Relaxed structures from a DFT study of Cu on Al's site in Y3Al5O12 (Ia-3d)

They can include metastable forms and reference structures, such as a clean host or a free molecule. Learned potentials proposed many of the starting structures, and made any amorphous part.

A periodic cell (Al39CuO96Y24, charge +1, atomic moments summing to 0.9 μB), relaxed in r2SCAN:
160
Lattice="0 0 -12.0104 0 12.0104 0 12.0104 0 0" pbc="T T T"
Y 3.056 1.505 -11.999
Al 8.983 1.52 -11.996
Y 8.99 4.51 -12.007
O 11.418 10.249 -11.65
O 5.397 1.789 -11.641
O 6.613 4.22 -11.64
O 0.591 7.812 -11.644
O 7.783 0.376 -11.404
O 4.215 5.631 -11.404
O 10.227 6.365 -11.411
O 1.841 11.645 -11.365
O 9.618 2.635 -10.791
O 2.375 3.361 -10.807
O 8.402 8.637 -10.801
O 3.615 9.373 -10.796
Al 6.003 3.009 -10.507
Y 11.998 3.03 -10.481
Al 0.034 9.013 -10.49
Y 6.006 8.998 -10.505
O 11.65 0.636 -10.178
O 0.367 5.406 -10.224
O 6.371 6.61 -10.223
O 5.637 11.406 -10.225
O 3.375 1.218 -9.611
O 8.639 4.792 -9.612
O 2.63 7.226 -9.617
O 9.375 10.796 -9.63
O 7.218 2.399 -9.379
O 4.782 3.607 -9.381
O 10.8 8.421 -9.395
O 1.229 9.629 -9.368
Y 1.518 0.004 -8.971
Al 4.51 0.001 -9.006
Y 7.498 -0.001 -8.999
Al 3.001 3.006 -9.003
Al 9 3.007 -9.002
Al 1.5 6.012 -9.006
Y 4.503 6.005 -9
Al 7.505 6.007 -9.008
Y 10.506 6.006 -9.001
Al 3.012 9.007 -9.002
Al 9.005 9.01 -9.011
Al 10.491 11.995 -8.989
O 1.211 2.397 -8.634
O 10.795 3.611 -8.632
O 4.793 8.403 -8.637
O 7.222 9.614 -8.641
O 9.375 1.215 -8.402
O 2.627 4.79 -8.41
O 8.644 7.223 -8.409
O 3.38 10.797 -8.399
O 5.637 0.608 -7.791
O 6.375 5.401 -7.793
O 0.365 6.616 -7.795
O 11.639 11.406 -7.79
Y 6.001 3.008 -7.504
Al 12.008 3.004 -7.498
Y 0.003 9.001 -7.5
Al 6.009 9.009 -7.506
O 3.602 2.633 -7.219
O 8.401 3.372 -7.22
O 2.4 8.638 -7.22
O 9.617 9.379 -7.228
O 1.788 0.369 -6.608
O 10.222 5.637 -6.609
O 4.218 6.373 -6.611
O 7.792 11.641 -6.613
O 11.405 1.787 -6.37
O 0.606 4.22 -6.373
O 6.613 7.792 -6.376
O 5.402 10.223 -6.373
Al 0 0 -6.005
Al 6.005 0 -6.005
Al 3.003 1.502 -5.999
Y 8.997 1.505 -6.004
Y 3.007 4.505 -6.003
Al 9.005 4.506 -6.005
Al 0 6.005 -6.005
Al 6.005 6.005 -6.005
Al 3.005 7.505 -6.006
Y 9.003 7.506 -6.007
Y 3.013 10.506 -6.006
Al 9.007 10.508 -6.011
O 6.608 1.788 -5.637
O 5.397 4.218 -5.634
O 11.404 7.791 -5.637
O 0.605 10.224 -5.64
O 4.218 0.37 -5.397
O 7.792 5.637 -5.399
O 1.788 6.374 -5.401
O 10.222 11.642 -5.403
O 2.393 2.631 -4.783
O 9.61 3.372 -4.79
O 3.609 8.638 -4.79
O 8.408 9.377 -4.792
Al 6.001 3.002 -4.505
Y 12.007 3.01 -4.511
Al 0.002 9.007 -4.513
Y 6.009 9.002 -4.506
O 0.372 0.605 -4.22
O 11.645 5.394 -4.215
O 5.635 6.61 -4.217
O 6.373 11.402 -4.219
O 8.63 1.213 -3.612
O 3.366 4.787 -3.601
O 9.383 7.221 -3.6
O 2.635 10.795 -3.609
O 4.788 2.396 -3.369
O 7.217 3.608 -3.373
O 1.215 8.399 -3.378
O 10.8 9.614 -3.377
Al 1.519 0.015 -3.022
Y 4.512 0.001 -3.012
Al 7.5 -0.001 -3.004
Al 3.005 3.001 -2.999
Al 8.998 3.003 -3.008
Y 1.504 6.004 -3.009
Al 4.504 6.003 -3.002
Y 7.507 6.005 -3.01
Al 10.509 5.999 -3.003
Al 3.01 9.003 -3.008
Al 9.009 9.004 -3.008
Y 10.492 12.007 -3.04
O 10.781 2.381 -2.643
O 1.21 3.59 -2.616
O 7.228 8.403 -2.629
O 4.792 9.611 -2.632
O 2.635 1.215 -2.38
O 9.38 4.785 -2.393
O 3.371 7.218 -2.398
O 8.635 10.793 -2.4
O 6.373 0.604 -1.785
O 5.638 5.4 -1.787
O 11.643 6.605 -1.786
O 0.36 11.375 -1.833
Y 6.004 3.013 -1.505
Al 11.976 2.998 -1.521
Y 0.012 8.981 -1.53
Al 6.007 9.002 -1.503
O 8.395 2.637 -1.214
O 3.608 3.373 -1.21
O 9.636 8.649 -1.203
O 2.392 9.376 -1.22
O 10.169 0.365 -0.645
O 1.783 5.646 -0.599
O 7.795 6.379 -0.606
O 4.227 11.634 -0.607
O 0.592 1.761 -0.36
O 11.419 4.199 -0.366
O 5.397 7.791 -0.37
O 6.613 10.221 -0.37
Cu 0 0 0
Al 6.005 0 0
Al 2.995 4.507 0
Al 0 6.005 0
Al 6.005 6.005 0
Y 3.02 7.5 -0.004
Al 9.016 7.504 0
Al 3.026 10.491 -0.014
Y 8.955 10.506 -0.011

A periodic cell (Al19CuO48Y12, charge -1, atomic moments summing to 1 μB), relaxed in r2SCAN with forces of up to 0.12 eV/Å left:
80
Lattice="6.0052 6.0052 -6.0052 6.0052 6.0052 6.0052 6.0052 -6.0052 -6.0052" pbc="T T T"
O 11.632 0.782 -9.982
Al 9.01 3 -9.004
Al 10.496 0.016 -8.926
O 13.262 2.442 -8.606
O 9.329 1.212 -8.35
Al 12.014 3.005 -7.507
O 8.421 3.381 -7.212
O 7.787 -0.39 -6.597
O 6.68 -4.154 -6.377
O 11.402 1.778 -6.397
O 12.607 4.217 -6.365
Al 9.007 -1.515 -5.994
Al 6.007 -0.002 -6
Y 8.995 1.496 -5.996
Al 9.03 4.5 -5.995
Y 15.045 4.514 -6.003
Cu 6.008 6.004 -5.999
Al 12.012 6.003 -6
O 6.627 1.781 -5.635
O 10.221 -0.375 -5.397
O 13.793 6.369 -5.379
O 7.866 5.626 -5.312
O 8.404 -2.639 -4.781
O 14.422 2.641 -4.786
O 9.631 3.357 -4.789
Y 6.009 -3.035 -4.492
Al 6.003 2.982 -4.496
Y 12.013 2.996 -4.509
O 12.391 0.654 -4.254
O 6.379 -0.592 -4.209
O 11.625 5.405 -4.219
O 8.641 1.221 -3.603
O 15.395 4.801 -3.574
O 9.369 7.217 -3.59
O 4.795 2.382 -3.352
O 7.217 3.593 -3.369
O 13.232 8.399 -3.371
Y 4.516 -0.002 -2.995
Al 7.523 -0.001 -2.998
Y 10.535 -0.02 -2.99
Al 3.004 3 -2.998
Al 9.01 3 -2.998
Y 7.483 6.021 -3.006
Al 10.497 6.001 -2.997
Y 13.502 6.003 -3.001
Al 9.01 9.005 -2.997
O 4.787 -2.399 -2.624
O 10.803 2.407 -2.628
O 13.224 3.618 -2.645
O 8.651 -1.216 -2.403
O 2.624 1.199 -2.423
O 9.378 4.779 -2.393
O 6.394 0.595 -1.777
O 11.64 6.591 -1.785
O 5.627 5.345 -1.742
Y 6.006 3.005 -1.489
Al 12.016 3.019 -1.5
Y 12.012 9.036 -1.505
O 8.388 2.642 -1.208
O 3.596 3.36 -1.211
O 9.617 8.64 -1.214
O 10.155 0.376 -0.682
O 4.225 -0.367 -0.618
O 7.798 6.375 -0.599
O 11.391 4.22 -0.361
Y 2.975 1.488 0.008
Al 8.991 1.5 -0.001
Y 9.024 4.503 -0.001
Al 6.007 6.003 0.004
Al 9.013 7.514 -0.002
O 5.411 1.785 0.369
O 6.616 4.221 0.401
O 11.341 10.156 0.381
O 10.232 6.39 0.601
O 9.596 2.62 1.218
Al 6.004 2.995 1.513
O 8.689 4.789 2.354
O 4.759 3.562 2.612
Al 7.522 5.984 2.93
O 6.388 5.224 3.991

A periodic cell (Al19CuO48Y12, charge +1, net moment 1 μB), relaxed in HSE06 with forces of up to 0.17 eV/Å left:
80
Lattice="6.0052 6.0052 -6.0052 6.0052 6.0052 6.0052 6.0052 -6.0052 -6.0052" pbc="T T T"
O 11.652 0.623 -10.2
Al 10.495 -0.015 -8.996
O 13.225 2.4 -8.637
O 9.373 1.211 -8.407
Al 12.011 2.999 -7.5
O 8.399 3.367 -7.223
O 7.795 -0.354 -6.608
O 6.583 -4.275 -6.369
O 11.405 1.79 -6.368
O 12.622 4.214 -6.37
Al 8.999 -1.502 -6.011
Al 6.007 0 -6.007
Y 9.013 1.501 -6.01
Al 9.026 4.489 -6.019
Y 14.961 4.503 -6.022
O 6.59 1.816 -5.647
O 10.216 -0.37 -5.402
O 7.832 5.647 -5.374
O 13.796 6.378 -5.405
O 8.386 -2.651 -4.81
O 14.406 2.637 -4.796
O 9.616 3.366 -4.797
Y 6.001 -2.981 -4.484
Al 6.04 3.012 -4.487
Y 12.009 2.995 -4.505
O 6.368 -0.604 -4.218
O 12.377 0.599 -4.216
O 11.653 5.398 -4.215
O 8.634 1.213 -3.617
O 15.373 4.792 -3.62
O 9.384 7.22 -3.599
O 4.8 2.42 -3.386
O 7.23 3.626 -3.361
O 13.218 8.404 -3.373
Al 3.004 -3.002 -3.004
Y 4.508 0.005 -3.008
Al 7.501 0.005 -3.006
Y 10.496 -0.007 -3.035
Al 3.004 3.003 -3.004
Al 9.009 3.003 -3.004
Y 7.521 6.013 -2.974
Al 10.518 6.001 -3.003
Y 13.513 6 -3.001
O 4.8 -2.398 -2.636
O 10.789 2.38 -2.647
O 13.218 3.585 -2.623
O 8.634 -1.214 -2.41
O 2.645 1.214 -2.389
O 9.385 4.793 -2.392
O 6.366 0.608 -1.794
O 5.641 5.407 -1.793
O 11.652 6.61 -1.791
Y 6.009 3.009 -1.505
Al 11.979 2.994 -1.522
Y 12.018 8.988 -1.524
O 8.403 2.64 -1.211
O 3.612 3.368 -1.213
O 9.632 8.656 -1.199
O 4.223 -0.372 -0.603
O 10.187 0.359 -0.635
O 7.802 6.375 -0.607
O 11.429 4.19 -0.362
Cu 0.001 0 -0.002
Al 6.007 0 -0.002
Y 3.057 1.503 0.013
Al 8.992 1.517 0.011
Y 9.006 4.505 0.002
Al 6.006 6.005 -0.002
Al 9.019 7.507 0.002
O 5.397 1.792 0.361
O 6.614 4.216 0.358
O 11.435 10.281 0.361
O 10.224 6.359 0.599
O 9.619 2.639 1.215
Al 6.007 3.007 1.491
O 8.645 4.795 2.399
O 4.793 3.606 2.628
Al 3.004 3.003 3.001
Al 7.523 6.021 2.987
O 6.365 5.383 4.191

A periodic cell (Al19CuO48Y12, net moment 2 μB), relaxed in HSE06 with forces of up to 0.18 eV/Å left:
80
Lattice="6.0052 6.0052 -6.0052 6.0052 6.0052 6.0052 6.0052 -6.0052 -6.0052" pbc="T T T"
O 11.644 0.649 -10.176
Al 10.503 -0.001 -8.989
O 13.226 2.406 -8.643
O 9.364 1.21 -8.397
Al 12.012 3.001 -7.51
O 8.409 3.37 -7.217
O 7.796 -0.37 -6.61
O 6.654 -4.171 -6.379
O 11.408 1.79 -6.376
O 12.612 4.212 -6.371
Al 9.008 -1.502 -6.006
Al 6.006 0 -6.007
Y 9.003 1.497 -6.006
Al 9.028 4.496 -6.01
Y 15.008 4.501 -6.013
O 6.617 1.787 -5.642
O 10.219 -0.363 -5.406
O 7.841 5.636 -5.359
O 13.799 6.37 -5.396
O 8.411 -2.636 -4.793
O 14.412 2.637 -4.794
O 9.621 3.358 -4.798
Y 6.014 -2.998 -4.506
Al 6.01 2.984 -4.495
Y 12.011 3.002 -4.505
O 6.371 -0.601 -4.214
O 12.377 0.613 -4.22
O 11.641 5.403 -4.219
O 8.644 1.213 -3.606
O 15.382 4.796 -3.604
O 9.377 7.219 -3.604
O 4.797 2.391 -3.359
O 7.217 3.606 -3.371
O 13.224 8.405 -3.372
Al 3.003 -3.002 -3.004
Y 4.508 0.001 -3.003
Al 7.51 0 -3.004
Y 10.506 -0.007 -3.013
Al 3.004 3.003 -3.004
Al 9.01 3.003 -3.004
Y 7.514 6.013 -2.997
Al 10.51 6.005 -3.004
Y 13.504 6.005 -3.005
O 4.795 -2.401 -2.64
O 10.801 2.398 -2.636
O 13.223 3.615 -2.648
O 8.642 -1.214 -2.404
O 2.635 1.21 -2.403
O 9.374 4.793 -2.402
O 6.376 0.603 -1.791
O 5.643 5.394 -1.788
O 11.646 6.608 -1.793
Y 6.009 3.006 -1.499
Al 12.008 3.023 -1.512
Y 12.008 9.001 -1.508
O 8.398 2.647 -1.211
O 3.607 3.369 -1.214
O 9.608 8.642 -1.216
O 4.22 -0.364 -0.614
O 10.177 0.368 -0.65
O 7.798 6.371 -0.603
O 11.4 4.218 -0.365
Cu 0.002 0 -0.002
Al 6.007 0 -0.002
Y 3.009 1.504 0.005
Al 8.991 1.51 0.001
Y 9.014 4.511 -0.004
Al 6.007 6.006 -0.001
Al 9.011 7.509 -0.003
O 5.405 1.793 0.361
O 6.611 4.217 0.367
O 11.364 10.175 0.369
O 10.223 6.376 0.603
O 9.61 2.636 1.208
Al 6.006 3.004 1.499
O 8.654 4.795 2.387
O 4.792 3.6 2.633
Al 3.004 3.003 3.001
Al 7.517 6.006 2.981
O 6.375 5.356 4.167

A periodic cell (Al19CuO48Y12, charge -1, net moment 1 μB), relaxed in HSE06 with forces of up to 0.10 eV/Å left:
80
Lattice="6.0052 6.0052 -6.0052 6.0052 6.0052 6.0052 6.0052 -6.0052 -6.0052" pbc="T T T"
O 11.637 0.677 -10.146
Al 10.511 0.005 -8.984
Al 9.01 2.998 -9.009
O 13.221 2.407 -8.652
O 9.36 1.205 -8.386
Al 12.011 2.998 -7.518
O 8.419 3.364 -7.211
O 7.792 -0.396 -6.616
O 6.779 -3.988 -6.386
O 11.413 1.781 -6.386
O 12.602 4.207 -6.372
Al 9.015 -1.511 -6.005
Al 6.007 -0.005 -6.007
Y 9.001 1.486 -6.008
Al 9.033 4.496 -6
Y 15.045 4.494 -6.013
Cu 6.008 6.002 -6.007
Al 12.013 6.001 -6.006
O 6.662 1.745 -5.634
O 10.223 -0.364 -5.412
O 13.798 6.362 -5.385
O 7.868 5.623 -5.337
O 8.45 -2.617 -4.765
O 14.413 2.633 -4.792
O 9.631 3.342 -4.799
Y 6.023 -3.015 -4.527
Al 5.985 2.916 -4.491
Y 12.015 2.993 -4.514
O 6.373 -0.607 -4.211
O 12.373 0.617 -4.223
O 11.63 5.404 -4.223
O 8.657 1.205 -3.596
O 15.395 4.793 -3.591
O 9.374 7.217 -3.609
O 7.204 3.573 -3.383
O 13.233 8.399 -3.37
O 4.796 2.342 -3.319
Y 4.505 -0.011 -2.991
Al 7.518 -0.01 -3.002
Y 10.525 -0.011 -2.971
Al 3.005 2.999 -3.004
Al 9.01 2.998 -3.004
Y 7.499 6.008 -3.038
Al 10.501 6.006 -3.008
Y 13.513 6.006 -3.018
Al 9.009 9.003 -3.005
O 13.225 3.654 -2.689
O 4.788 -2.404 -2.639
O 10.816 2.423 -2.628
O 8.647 -1.22 -2.401
O 2.626 1.203 -2.416
O 9.363 4.79 -2.413
O 6.389 0.591 -1.786
O 5.649 5.379 -1.785
O 11.646 6.604 -1.799
Y 6.006 3.003 -1.494
Al 12.034 3.079 -1.519
Y 11.996 9.01 -1.485
O 8.388 2.652 -1.211
O 3.609 3.363 -1.214
O 9.57 8.615 -1.246
O 10.151 0.37 -0.672
O 4.223 -0.366 -0.624
O 7.8 6.359 -0.595
O 11.358 4.252 -0.376
Y 2.972 1.499 0.004
Al 8.988 1.5 -0.009
Y 9.02 4.505 -0.001
Al 6.009 6.001 -0.001
Al 9.005 7.51 -0.005
O 5.418 1.791 0.363
O 6.607 4.215 0.378
O 11.239 9.983 0.376
O 10.227 6.393 0.605
O 9.602 2.63 1.203
Al 6.01 2.998 1.511
O 8.66 4.79 2.377
O 4.797 3.589 2.643
Al 7.51 5.99 2.978
O 6.383 5.316 4.138

A periodic cell (Al19CuO48Y12, charge -2), relaxed in HSE06:
80
Lattice="6.0052 6.0052 -6.0052 6.0052 6.0052 6.0052 6.0052 -6.0052 -6.0052" pbc="T T T"
O 11.624 0.789 -9.992
Al 10.502 0.022 -8.935
O 13.245 2.435 -8.641
O 9.325 1.208 -8.354
Al 12.016 3.004 -7.53
O 8.442 3.385 -7.204
O 7.787 -0.404 -6.608
O 6.792 -3.989 -6.395
O 11.412 1.78 -6.411
O 12.6 4.209 -6.374
Al 9.011 -1.522 -6.004
Al 6.007 0 -6.008
Y 8.993 1.488 -6.003
Al 9.084 4.495 -5.985
Y 15.065 4.527 -6.017
Cu 6 5.996 -5.988
O 6.664 1.756 -5.642
O 10.216 -0.366 -5.419
O 13.766 6.372 -5.349
O 8.027 5.618 -5.22
O 8.441 -2.633 -4.775
O 14.415 2.645 -4.788
O 9.665 3.318 -4.8
Y 6.017 -3.054 -4.529
Al 5.985 2.928 -4.497
Y 12.017 2.988 -4.517
O 12.378 0.659 -4.251
O 6.373 -0.587 -4.211
O 11.606 5.406 -4.228
O 8.652 1.22 -3.605
O 15.397 4.809 -3.571
O 9.378 7.239 -3.572
O 7.204 3.57 -3.387
O 13.231 8.408 -3.363
O 4.799 2.347 -3.32
Y 7.487 6.016 -3.057
Al 3.004 -3.002 -3.005
Y 4.517 -0.004 -2.991
Al 7.53 -0.003 -3.006
Y 10.533 -0.009 -2.951
Al 3.004 3.003 -3.005
Al 9.009 3.003 -3.005
Al 10.489 6.01 -3.003
Y 13.499 6.008 -3.019
O 13.22 3.658 -2.688
O 4.788 -2.403 -2.647
O 10.815 2.435 -2.623
O 8.64 -1.233 -2.437
O 2.622 1.198 -2.437
O 9.366 4.787 -2.404
O 6.411 0.6 -1.782
O 5.641 5.347 -1.758
O 11.645 6.593 -1.798
Y 6.004 3.019 -1.491
Al 12.034 3.076 -1.512
Y 12.003 9.062 -1.483
O 8.354 2.688 -1.21
O 3.604 3.361 -1.222
O 9.578 8.639 -1.234
O 9.992 0.388 -0.79
O 4.251 -0.366 -0.661
O 7.803 6.372 -0.591
O 11.354 4.249 -0.368
Al 6.006 0 -0.002
Y 2.95 1.48 0.007
Al 8.934 1.51 -0.024
Y 9.025 4.518 -0.005
Al 6.007 6.005 -0.001
Al 9.008 7.528 -0.006
O 5.418 1.797 0.363
O 6.607 4.225 0.403
O 11.225 9.992 0.386
O 10.232 6.41 0.598
O 9.576 2.621 1.195
Al 6.003 3.001 1.521
O 8.692 4.797 2.346
O 4.774 3.572 2.631
Al 7.516 5.984 2.928
Al 3.005 3.003 3.001
O 6.394 5.22 3.986

A periodic cell (Al19CuO48Y12, charge +1, net moment 1 μB), relaxed in DD-RSH-CAM:
80
Lattice="6.0052 6.0052 -6.0052 6.0052 6.0052 6.0052 6.0052 -6.0052 -6.0052" pbc="T T T"
O 11.663 0.647 -10.223
Al 10.515 0.015 -9.011
Al 15.007 3.003 -9
O 13.216 2.415 -8.634
O 9.374 1.219 -8.422
Al 12.016 2.998 -7.488
O 8.407 3.364 -7.217
O 6.678 -4.2 -6.558
O 7.791 -0.368 -6.592
O 11.415 1.79 -6.37
O 12.617 4.205 -6.363
Al 8.99 -1.51 -6.005
Al 6.018 0.004 -5.994
Al 12.005 0 -6.011
Y 9.006 1.495 -6.007
Al 9.014 4.498 -6.017
Y 14.998 4.494 -6.008
Cu 5.987 5.913 -5.987
Al 12.03 5.996 -6.008
O 6.598 1.779 -5.638
O 10.209 -0.375 -5.417
O 7.832 5.667 -5.407
O 13.806 6.371 -5.413
O 8.371 -2.668 -4.813
O 14.436 2.629 -4.789
O 9.591 3.362 -4.805
Al 6.01 2.967 -4.487
Y 12.013 2.991 -4.531
Y 5.964 -2.938 -4.41
O 6.356 -0.595 -4.195
O 12.367 0.586 -4.217
O 11.644 5.422 -4.22
O 8.642 1.209 -3.59
O 15.397 4.801 -3.597
O 9.383 7.222 -3.587
O 4.795 2.392 -3.351
O 7.214 3.594 -3.369
O 13.214 8.421 -3.367
Y 4.497 0.025 -2.991
Al 7.506 0.003 -2.994
Y 10.497 -0.014 -3.023
Al 3.011 3.012 -3
Al 9 3.005 -3.013
Y 7.519 6.011 -2.993
Al 10.515 6.004 -3.004
Y 13.522 6.017 -3.026
Al 14.996 9.013 -2.993
O 10.798 2.431 -2.666
O 13.224 3.642 -2.681
O 4.802 -2.404 -2.621
O 8.638 -1.218 -2.423
O 2.6 1.225 -2.381
O 9.381 4.796 -2.407
O 6.372 0.593 -1.786
O 5.65 5.425 -1.806
O 11.655 6.574 -1.788
Al 11.969 3.133 -1.607
Y 6.018 3.014 -1.502
Y 11.993 8.966 -1.509
O 8.422 2.646 -1.204
O 3.599 3.361 -1.2
O 9.597 8.637 -1.213
O 4.232 -0.377 -0.594
O 10.2 0.358 -0.603
O 7.798 6.372 -0.591
O 11.45 4.166 -0.332
Al 9.006 1.508 0.007
Y 8.981 4.508 0.013
Al 9.016 7.499 0.001
Y 3.135 1.499 0.053
O 5.424 1.795 0.364
O 6.599 4.217 0.361
O 11.393 10.158 0.37
O 10.225 6.351 0.582
O 9.604 2.647 1.219
Al 6.009 3.013 1.5
O 8.65 4.805 2.42
O 4.787 3.589 2.628
Al 7.503 6.008 2.993
O 6.359 5.406 4.194

A periodic cell (Al19CuO48Y12, net moment 2 μB), relaxed in DD-RSH-CAM with forces of up to 0.12 eV/Å left:
80
Lattice="6.0052 6.0052 -6.0052 6.0052 6.0052 6.0052 6.0052 -6.0052 -6.0052" pbc="T T T"
O 11.65 0.622 -10.181
Al 10.504 -0.003 -8.999
O 13.223 2.416 -8.645
O 9.366 1.207 -8.416
Al 12.013 3.003 -7.509
O 8.422 3.364 -7.216
O 7.798 -0.367 -6.595
O 6.627 -4.175 -6.369
O 11.425 1.792 -6.374
O 12.6 4.211 -6.369
Al 9.009 -1.501 -6.006
Al 6.006 0 -6.007
Y 9.007 1.496 -6.008
Al 9.021 4.497 -6.01
Y 15.01 4.499 -6.011
O 6.6 1.791 -5.644
O 10.218 -0.362 -5.418
O 7.837 5.643 -5.387
O 13.803 6.368 -5.414
O 8.423 -2.637 -4.795
O 14.428 2.639 -4.797
O 9.604 3.359 -4.8
Y 6.011 -2.998 -4.501
Al 6.009 2.992 -4.499
Y 12.012 3.002 -4.51
O 6.369 -0.587 -4.213
O 12.374 0.594 -4.216
O 11.644 5.418 -4.216
O 8.645 1.21 -3.592
O 15.375 4.797 -3.591
O 9.374 7.216 -3.591
O 4.799 2.408 -3.361
O 7.215 3.589 -3.365
O 13.222 8.421 -3.368
Al 3.004 -3.002 -3.005
Y 4.51 0.001 -3.003
Al 7.508 -0.001 -3.004
Y 10.505 -0.002 -3.008
Al 3.004 3.003 -3.004
Al 9.009 3.003 -3.004
Y 7.514 6.008 -3.001
Al 10.51 6.006 -3.005
Y 13.506 6.004 -3.006
O 4.797 -2.415 -2.641
O 10.804 2.416 -2.644
O 13.219 3.598 -2.647
O 8.645 -1.211 -2.418
O 2.643 1.209 -2.417
O 9.374 4.795 -2.417
O 6.374 0.587 -1.793
O 5.644 5.412 -1.793
O 11.648 6.593 -1.795
Y 6.007 3.004 -1.498
Al 12.009 3.014 -1.51
Y 12.008 9.003 -1.508
O 8.415 2.646 -1.209
O 3.591 3.367 -1.212
O 9.595 8.643 -1.213
O 4.215 -0.363 -0.595
O 10.182 0.363 -0.622
O 7.801 6.368 -0.59
O 11.418 4.214 -0.364
Cu 0.002 0 -0.002
Al 6.007 0 -0.002
Y 3.008 1.506 0.003
Al 8.998 1.508 0.001
Y 9.01 4.51 -0.001
Al 6.007 6.005 -0.002
Al 9.01 7.507 -0.003
O 5.418 1.794 0.36
O 6.593 4.214 0.366
O 11.391 10.18 0.36
O 10.22 6.372 0.586
O 9.596 2.642 1.207
Al 6.005 3.002 1.5
O 8.652 4.798 2.407
O 4.795 3.59 2.636
Al 3.004 3.003 3.001
Al 7.515 6.009 2.99
O 6.369 5.383 4.172

A periodic cell (Al19CuO48Y12, charge -1, net moment 1 μB), relaxed in DD-RSH-CAM with forces of up to 0.13 eV/Å left:
80
Lattice="6.0052 6.0052 -6.0052 6.0052 6.0052 6.0052 6.0052 -6.0052 -6.0052" pbc="T T T"
O 11.641 0.672 -10.125
Al 10.512 0.011 -8.976
Al 9.01 2.998 -9.01
O 13.22 2.423 -8.655
O 9.353 1.204 -8.394
Al 12.011 2.999 -7.519
O 8.436 3.367 -7.208
O 7.796 -0.397 -6.6
O 6.758 -4.002 -6.379
O 11.427 1.783 -6.389
O 12.588 4.202 -6.37
Al 9.015 -1.516 -6.004
Al 6.008 -0.005 -6.007
Y 8.998 1.488 -6.004
Al 9.042 4.497 -5.995
Y 15.045 4.495 -6.01
Cu 6.008 6.001 -6.007
Al 12.013 6 -6.007
O 6.647 1.743 -5.638
O 10.218 -0.364 -5.43
O 13.793 6.359 -5.394
O 7.892 5.628 -5.339
O 8.462 -2.628 -4.769
O 14.426 2.637 -4.796
O 9.623 3.339 -4.798
Y 6.02 -3.012 -4.521
Al 5.981 2.917 -4.498
Y 12.012 2.986 -4.515
O 6.371 -0.593 -4.205
O 12.369 0.606 -4.227
O 11.63 5.417 -4.221
O 8.656 1.205 -3.582
O 15.396 4.797 -3.573
O 9.369 7.214 -3.59
O 7.199 3.554 -3.383
O 13.229 8.415 -3.365
O 4.797 2.355 -3.324
Y 4.507 -0.004 -2.985
Al 7.52 -0.011 -3
Y 10.519 -0.006 -2.978
Al 3.005 2.998 -3.005
Al 9.01 2.998 -3.004
Y 7.498 6 -3.031
Al 10.501 6.006 -3.008
Y 13.514 6 -3.024
Al 9.01 9.003 -3.004
O 13.223 3.641 -2.686
O 4.791 -2.418 -2.644
O 10.82 2.442 -2.625
O 8.651 -1.22 -2.418
O 2.623 1.198 -2.436
O 9.364 4.791 -2.427
O 6.391 0.578 -1.787
O 5.649 5.39 -1.781
O 11.651 6.589 -1.803
Y 6.007 3.009 -1.495
Al 12.039 3.079 -1.511
Y 12.001 9.008 -1.485
O 8.397 2.658 -1.21
O 3.594 3.359 -1.215
O 9.558 8.622 -1.239
O 10.13 0.37 -0.671
O 4.226 -0.364 -0.614
O 7.801 6.361 -0.579
O 11.374 4.252 -0.37
Y 2.977 1.503 -0.001
Al 8.978 1.498 -0.014
Y 9.021 4.512 -0.005
Al 6.007 6 -0.002
Al 9.006 7.509 -0.004
O 5.433 1.792 0.361
O 6.592 4.213 0.38
O 11.262 9.999 0.371
O 10.226 6.392 0.591
O 9.583 2.631 1.197
Al 6.009 2.997 1.51
O 8.667 4.791 2.385
O 4.8 3.571 2.648
Al 7.508 5.985 2.966
O 6.379 5.324 4.116

A periodic cell (Al19CuO48Y12, charge -2), relaxed in DD-RSH-CAM with forces of up to 0.15 eV/Å left:
80
Lattice="6.0052 6.0052 -6.0052 6.0052 6.0052 6.0052 6.0052 -6.0052 -6.0052" pbc="T T T"
O 11.63 0.786 -9.974
Al 10.505 0.027 -8.925
O 13.241 2.453 -8.645
O 9.323 1.208 -8.362
Al 12.016 3.003 -7.529
O 8.46 3.387 -7.199
O 7.788 -0.404 -6.594
O 6.791 -3.968 -6.391
O 11.426 1.783 -6.409
O 12.581 4.205 -6.37
Al 9.01 -1.521 -6.004
Al 6.007 0 -6.008
Y 8.987 1.485 -6.005
Al 9.094 4.496 -5.98
Y 15.064 4.522 -6.013
Cu 6.003 5.999 -5.995
O 6.653 1.754 -5.646
O 10.213 -0.363 -5.437
O 13.763 6.368 -5.359
O 8.045 5.621 -5.221
O 8.459 -2.636 -4.778
O 14.43 2.647 -4.789
O 9.658 3.314 -4.8
Y 6.015 -3.053 -4.526
Al 5.979 2.919 -4.498
Y 12.018 2.985 -4.513
O 12.374 0.649 -4.253
O 6.37 -0.568 -4.206
O 11.605 5.421 -4.227
O 8.653 1.219 -3.591
O 15.401 4.813 -3.554
O 9.375 7.236 -3.554
O 7.2 3.553 -3.39
O 13.23 8.421 -3.362
O 4.799 2.354 -3.317
Y 7.495 6.014 -3.055
Al 3.004 -3.003 -3.005
Y 4.513 -0.005 -2.988
Al 7.53 -0.003 -3.006
Y 10.527 -0.007 -2.952
Al 3.004 3.003 -3.004
Al 9.01 3.003 -3.004
Al 10.488 6.009 -3.002
Y 13.499 6.007 -3.025
O 13.221 3.652 -2.69
O 4.789 -2.418 -2.649
O 10.819 2.452 -2.619
O 8.643 -1.23 -2.454
O 2.619 1.194 -2.453
O 9.365 4.787 -2.417
O 6.409 0.585 -1.784
O 5.646 5.359 -1.755
O 11.648 6.575 -1.801
Y 6.004 3.025 -1.492
Al 12.039 3.087 -1.511
Y 12.006 9.061 -1.49
O 8.361 2.691 -1.209
O 3.591 3.36 -1.22
O 9.559 8.644 -1.23
O 9.974 0.383 -0.788
O 4.253 -0.362 -0.651
O 7.806 6.369 -0.573
O 11.364 4.252 -0.364
Al 6.006 0.001 -0.002
Y 2.949 1.486 0.006
Al 8.925 1.507 -0.03
Y 9.032 4.52 -0.004
Al 6.007 6.005 -0.001
Al 9.008 7.529 -0.005
O 5.435 1.801 0.359
O 6.593 4.223 0.402
O 11.227 9.973 0.381
O 10.232 6.412 0.584
O 9.558 2.617 1.19
Al 6.003 3.001 1.52
O 8.695 4.795 2.352
O 4.777 3.554 2.635
Al 7.516 5.979 2.917
Al 3.004 3.003 3.001
O 6.391 5.221 3.965
